Calculations on InCuHfSe3 (Cmcm) with r²SCAN yield a volume of 23.3 Å³ per atom. Calculations on Ag2LaP2Sr (P-3m1, trigonal) with r²SCAN yield a volume of 23.0 Å³ per atom. With PBEsol, we obtain for AlCNSi (P3m1, trigonal) a volume of 10.4 Å³ per atom. With HSE06, we obtain for MgY3N (Pm-3m) (-3% biaxial strain in the (001) plane) a volume of 22.4 Å³ per atom. With LDA, we obtain for ordered Hg0.75Cd0.25S0.5Se0.5 (Cmm2, orthorhombic) a volume of 26.3 Å³ per atom. With PET-OMAD-S+D3(BJ) (machine-learned potential), we obtain for AgGaTe2 (I-42d, tetragonal) a volume of 28.9 Å³ per atom. In the lab, it shows a volume of 29.51 Å³/atom (diffraction). Calculations on GaNaSi (P63/mmc, hexagonal) with PET-MAD-S 1.6 (machine-learned potential) yield a volume of 22.2 Å³ per atom. Calculations on ordered MgSe0.25Te0.75 (Pmn21, orthorhombic) with TPSSh yield a volume of 32.0 Å³ per atom. Calculations on CdNiPbRh (F-43m, cubic) with LDA yield a volume of 15.8 Å³ per atom. With WC, we obtain for KLiTe2Zn (I-4m2, tetragonal) a volume of 27.7 Å³ per atom. Calculations on Ca2MgSi3 (R-3m, rhombohedral) with BLYP yield a volume of 21.3 Å³ per atom. Calculations on V2MoO8 (Cmm2) (-1.5% uniaxial strain along [010]) with r²SCAN yield a volume of 13.2 Å³ per atom. Measurements on unstrained V2MoO8 (Cmm2) find a volume of 13.18 Å³/atom (diffraction). With r²SCAN, we obtain for Fe (Fm-3m, cubic) (at a pressure of 7.5 GPa) (remark: doubtful) a volume of 9.7 Å³ per atom. Experiment gives Fe (Fm-3m) at ambient pressure a volume of 11.58 Å³/atom (diffraction). Calculations on Zr2Pt (Immm) with PBEsol yield a volume of 19.4 Å³ per atom. Calculations on BaCaIn2N2 (Imma) with HSE06 yield a volume of 21.3 Å³ per atom. With PBEsol, we obtain for As2Ga3Sb (Pmn21, orthorhombic) a volume of 24.6 Å³ per atom. Calculations on CHf3N3Ti (Pmmm, orthorhombic) with LDA yield a volume of 10.9 Å³ per atom. Calculations on InOSc2Ti (P4/mmm, tetragonal) with HSE06 yield a volume of 16.8 Å³ per atom. Calculations on Al3AsBP3 (Pmm2, orthorhombic) with r²SCAN yield a volume of 18.7 Å³ per atom. Calculations on KNaLi2Se2 (P4mm) with PBEsol yield a volume of 21.9 Å³ per atom. With r²SCAN, we obtain for AtCu (F-43m, cubic) a volume of 30.4 Å³ per atom. With PET-OMat-S (machine-learned potential), we obtain for Ir4MgY (F-43m, cubic) a volume of 17.5 Å³ per atom. Calculations on IrTi (Cmmm, orthorhombic) with vdW-DF yield a volume of 15.5 Å³ per atom. In experiments on IrTi (P4/mmm), the volume is 14.74 Å³/atom (diffraction). Calculations on ordered Ba0.5Ca0.5F (R-3m, rhombohedral) with PBEsol yield a volume of 25.5 Å³ per atom. With PET-OMat-S (machine-learned potential), we obtain for β-CSi (+1.5% biaxial strain parallel to (111)) a volume of 10.8 Å³ per atom. When unstrained CSi (F-43m) is measured, the volume is 10.35 Å³/atom (diffraction). With r²SCAN, we obtain for ordered Sn0.2Ge0.8S0.2Se0.8 (R3m, rhombohedral) (remark: doubtful: it relaxed to a cell whose proportions differ from the given one's by over 8%) a volume of 24.2 Å³ per atom. With r²SCAN, we obtain for Cu2ZnSiS2Se2 (Fmm2) (at 2 GPa) a volume of 19.0 Å³ per atom. With r2SCAN+D3(BJ)-ATM, we obtain for Cl4Cs2O2Os (C2/m, monoclinic) a volume of 26.6 Å³ per atom. With r²SCAN, we obtain for FeP2RhSr (I-4m2, tetragonal) a volume of 17.6 Å³ per atom. With PET-OMat-S (machine-learned potential), we obtain for CdGeK2Se4 (I-42m, tetragonal) a volume of 29.1 Å³ per atom. With PBEsol, we obtain for HfNb5Pd2 (Immm, orthorhombic) (+1% biaxial strain parallel to (100)) a volume of 17.2 Å³ per atom. With PBEsol, we obtain for F6LuNaRb2 (I4/m, tetragonal) a volume of 16.9 Å³ per atom.